Compound & Symmetry & Case & Method & Remark & Result & observed \\
\hline
TiMo3V2N6 & P3m1 & - & LDA & - & calculated energy gap 0.0 eV & - \\
CoTiO3 & Pnma & on the lattice of MnTiO3 & r2SCAN & - & average nearest-neighbour interatomic distance 1.994 Å; mean distance between the cobalt site and the 4 closest atoms 2.075 Å & - \\
CrAg₅ & Cmmm, #65 & - & TM & doubtful: it includes the strain energy of another functional's geometry & E_form 0.2 eV/atom & - \\
Ba₂MnN₃ & P1̄, #2 & - & r2SCAN & - & highest spin moment of any atom 1.207 μB & - \\
TiNb₂Ir₄Al & R3̄m, #166 & - & r2SCAN & - & theoretical density 13.87 g cm⁻³; average nearest-neighbour interatomic distance 2.595 Å; unit-cell parameter a 4.400 Å; c-axis length 22.06 Å; mean distance between the iridium site and the 8 closest atoms 2.724 Å & - \\
Sb₄S₃Se₂Te & P3m1, #156 & under uniaxial strain of +1.5% in the [11̄00] direction & r²SCAN+D3(BJ) & - & atomic volume 27 Å^3/atom & - \\
NbCu₇ & Fm3̄m, #225 & -0.8% (001) biaxial strain & PBEsol & doubtful & strain energy Es 0.815 meV/atom; spin polarization ratio near the Fermi energy 23.81 % & - \\
L12 TiPd₃ & Pm3̄m, #221 & -1.2% (111) biaxial strain & SevenNet-l3i5 (machine-learned potential) & - & lowest q = 0 optical phonon frequency ν_opt (minus sign if imaginary) 34.40 1/cm & - \\
ScGe₂BiTe₅ & P3m1, #156 & -2% (0001) biaxial strain & evGW0@r²SCAN & - & calculated Eg^dir 0.907 eV & - \\
MgAs₂O₆ & P3̄1m, #162 & - & r2SCAN & - & elastic constant C33 201.1 GPa; elastic constant C44 65.11 GPa; Poisson's ratio (Hill) 0.251; longitudinal sound speed in the polycrystalline material 7.467 km/s; transverse sound velocity vt of the polycrystalline aggregate 4.305 km/s; ΘD (elastic) 661.9 K & - \\
C₂H₆Br₅SeTa & Cmc2₁, #36 & - & DD-r²SCANH & - & calculated energy gap 4.0 eV & - \\
C6Br4O6Ru2 & C2/m & - & G0W0+BSE & - & binding energy Eb of the lowest-energy direct exciton 1.693 eV; lowest bright exciton energy 3.768 eV; index of refraction at 589 nm (excitons included) 1.829 & - \\
Ti₂Mn₂Pd₂AlGe & P4̄m2, #115 & - & r2SCAN & - & bulk modulus 188 GPa & - \\
La6Al2NO & Fm-3m & - & PBEsol+D3(BJ) & doubtful & DOS within ~0.2 eV of EF 0.462 states/eV per atom & - \\
PbRu₂S₆ & P3̄1m, #162 & - & PBEsol+DMFT & - & largest lasting magnetic moment of any d shell in the paramagnetic regime 0.000 μB; max. d-shell μ_inst 1.387 μB & - \\
YSc₂InN & P4/mmm, #123 & - & SevenNet-0 (machine-learned potential) & - & E_form -1.1 eV/atom & - \\
ReMoPAs₃ & Cm, #8 & - & r2SCAN & - & DOS within ~0.2 eV of EF 0.432 states/eV per atom & - \\
Na₂CaGe & Fm3̄m, #225 & - & OFR2 & doubtful: the gap is so narrow that the bands may be inverted & hole effective mass mh* harmonically averaged over directions 0.086 m_0 & - \\
CaAu2GeS2Se2 & C2 & - & MACE-MPA-0+D3(BJ) (machine-learned potential) & - & E_form -0.6 eV/atom & - \\
KNaBa₂Br₆ & R3, #146 & - & r2SCAN & - & E_form -2.3 eV/atom & - \\
BaZn₂As₂ & P3̄m1, #164 & +1% (0001) biaxial strain & HSE06+BSE & - & median of the optical transition energies 2.965 eV & - \\
hcp Fe & P63/mmc & +2% uniaxial strain along [1-100] & HSEsol & - & atomic volume 9 Å^3/atom & unstrained Fe (Im-3m): volume = 11.84 Å³/atom (diffraction) \\
Mo₂WNi₃AlGe₂ & Pm, #6 & - & PBEsol & - & E_form -0.1 eV/atom & - \\
CuAgSn₆ & R3̄, #148 & - & SG4 & - & DOS within ~0.2 eV of EF 0.443 states/eV per atom & - \\